Simulation summary

At the r²SCAN level, Mg2GeSiN4 [I-4, tetragonal] shows a conduction-band density of states effective mass of 0.41 m₀, a hole DOS mass of 5.29 m₀, a smallest splitting between the lowest and next conduction bands near the conduction band minimum of 0.04 eV, a m*_e along the lightest axis of 0.34 m₀, a largest principal value of the conduction-band effective mass tensor of 0.47 m₀ and a splitting between the spin-up and spin-down conduction band minima of 0.00 eV.

At the r2SCAN+rVV10 level, La5C2I9 [P-1, triclinic] shows a heat of formation of -1.54 eV/atom.

At the r2SCAN+DMFT at 600 K with J = 1.15 eV and no U on the anions, paramagnetic, from the conductivity under 0.5 eV level, Ruddlesden-Popper FeSr2O4 (j: 1.15, double counting: following, bands: r2scan, kelvin: 600, wavelength: 633) shows an effective plasma frequency ω_p from the DMFT optical spectral weight below 0.5 eV of 1.57 eV.

At the r2SCAN, with independent particles level, Nb3CoS6 [P6322, hexagonal] shows an extinction coefficient κ of the film at a wavelength of 365 nm of 1.82 and an optical constant n of the film at a wavelength of 365 nm of 3.14.

According to r²SCAN, TmBO3 [Ama2] has an atomic volume of 11.3 A^3/atom. Experimentally, TmBO3 (P63/mcm) has a volume of 10.88 Å³/atom (diffraction).

At the r2SCAN, with independent particles level, Pd12Mn3Hf [P4/mmm, tetragonal] shows an extinction coefficient κ of the film at a wavelength of 193 nm of 1.79 and an optical constant n of the film at a wavelength of 193 nm of 1.06.

According to r2SCAN+rVV10, a (111) slab of In4AsP3 [Amm2, orthorhombic] has an E_surf of 0.95 J m-2.

According to r²SCAN, HgAs2 [P63/mmc, hexagonal] has a computed VBM–CBM gap of 0.64 eV.

According to r²SCAN, Pd2Al13 [P-1] has an average interband ε_2 from 800 to 2500 nm of 87.6, a ⟨σ_abs⟩/V over the 700–1350 nm band for a small sphere in H₂O of 1.65 μm² per μm³ and a ⟨σ_abs⟩/V over the 400–700 nm band for a small sphere in H₂O of 6.6 μm² per μm³.

According to r²SCAN, Pb2ZrS4 [Pbam] has an incompressibility of 30 GPa.

According to r²SCAN, Tm2GaGe [P21/m] (remark: 4f moments left out) has a magnetic moment of 0.00 μ_B/atom.

At the HSE level, Al2GeS [I-42d] shows a computed E_g^dir of 2.13 eV.

According to DD-r2SCANH, Ca3LiSi2N5 [C2/c, monoclinic] has a computed VBM–CBM gap of 4.40 eV.

According to r²SCAN, CoLaN3 [P4bm, tetragonal] (remark: the magnetic order is undecided) has a maximum local magnetic moment of 1.24 μB, a saturation magnetisation μ_0M_s of 0.00 T and an absolute DOS spin polarization at E_F of 0.00 %.

At the r2SCAN+U with independent particles and r2SCAN+U's gap, at long wavelengths level, spinel Fe2GeO4 shows an IPA birefringence Δn(0) in the static limit of 0.003 and a zero-frequency IPA refractive index n(0) of 2.06.

At the B3LYP level, LiCuZrTe3 [C2/m] shows a magnetic moment of 0.00 μ_B/atom.